orthorhombic Cs2SnSe3 (cesium tin selenide) (Pnma, no. 62) by DFT-r2SCAN -> mean atomic volume 38.9 Å^3/atom [expt.: Cs2SnSe3 (C2/m): volume = 41.20 Å³/atom (diffraction)]
rhombohedral ScHfTi2N4 (scandium hafnium titanium nitride) (R-3m, no. 166) by DFT-r2SCAN -> mean atomic volume 10.5 Å^3/atom
cubic NiSn2 intermetallic (Fm-3m, no. 225) by DFT-r2SCAN -> formation energy per atom -0.13 eV per atom
tetragonal Na2MgAlGe2 (sodium magnesium aluminum germanide) (P-4m2, no. 115) by DFT-r2SCAN -> G-modulus 24 GPa, tensile modulus 59 GPa
monoclinic K3SrCaY3Mn4O16 (Pm, no. 6) by DFT-HSE06 -> calculated energy gap 1.61 eV
tetragonal Mg2Zn2Te3Se (P-4m2, no. 115) by DFT-r2SCAN -> G-modulus 20 GPa, tensile modulus 52 GPa
tetragonal Ba8Zr3Ta4O24 (barium zirconium tantalum oxide) (I4/mmm, no. 139) by DFT-r2SCAN -> calculated energy gap 2.65 eV
orthorhombic LaY2Hf2ON5 (Cmcm, no. 63) by a learned potential, on a structure that the potential relaxed and DFT didn't -> mean atomic volume of the structure optimised with a machine-learned potential and not with DFT 13.69 Å^3/atom, formation energy from a machine-learning potential on its own relaxed structure without DFT relaxation -2.107 eV per atom, MLIP energy above competing phases (MLIP-relaxed structure, no DFT relaxation) 53 meV per atom